First-principles data

Formula & Space group & System & Theory & Remark & Calculated energy gap [eV] & observed \\
\hline
sodium manganese arsenide (NaMnAs) & P4/nmm & biaxially strained by +2.4% in the (110) plane & TASK & - & 1.40 & - \\
intermetallic Au$_{2}$Ni$_{3}$Sn$_{2}$ & Cm & - & WC & - & 0.00 & - \\
cadmium zinc sulfide (CdZnS$_{2}$) & P-4m2 & - & PBE+D3 & - & 1.51 & - \\
cubic CdTe & - & - & PBE+D3(BJ) & - & 0.75 & band gap = 1.47 eV (direct) \\
BiGaO3 & I4/mcm & on the lattice of BiAlO3 & LDA & - & 1.35 & - \\
In$_{4}$GaP$_{3}$Sb$_{2}$ & R3m & biaxially strained by -3% in the (11-20) plane & WC & - & 0.00 & - \\
lanthanum yttrium lutetium oxide (La$_{2}$YLuO$_{6}$) & P3m1 & P3m1 chemical order, 20% hetero-pairs & HSE06@PBE & doubtful & 5.57 & - \\
lithium tantalum niobium oxide (Li$_{2}$TaNbO$_{6}$) & Amm2 & 5 GPa & PBE0@PBE & - & 6.06 & - \\
Si$_{5}$C$_{4}$Ge & I-4m2 & +1.5% uniaxial deformation along [001], cell otherwise fixed & SCAN & - & 0.00 & - \\
intermetallic InAlBi$_{2}$ & R3m & - & HSE06 & - & 0.00 & - \\
barium titanium tin oxide (Ba$_{2}$TiSnO$_{6}$) & Fm-3m & - & mBJ & - & 3.44 & - \\
AlBN2 & P-62m & - & r²SCAN & - & 3.05 & - \\
Bi2O3 & R-3c & - & GGA-PBEsol & doubtful & 1.97 & Bi2O3 (monoclinic alpha (JCPDS 71-2274), P21/c): band gap = 2.79 eV (powder, UV-vis diffuse reflectance) \\
Si2GeSn & P3m1 & +1.5% uniaxial strain along [0001] & LDA & - & 0.00 & - \\
intermetallic Cu$_{3}$Ni & I4/mmm & uniaxial strain ε = +1% along [100] & GGA-PBEsol & - & 0.00 & unstrained Cu0.75Ni0.25 (alloy, Fm-3m): band gap = 0 eV (metallic, no gap) \\
rubidium chloride (RbCl) & Fm-3m & at the lattice parameters of KCl & GW (G0W0@PBE) & - & 8.15 & unstrained RbCl (Fm-3m): band gap = 8.5 eV \\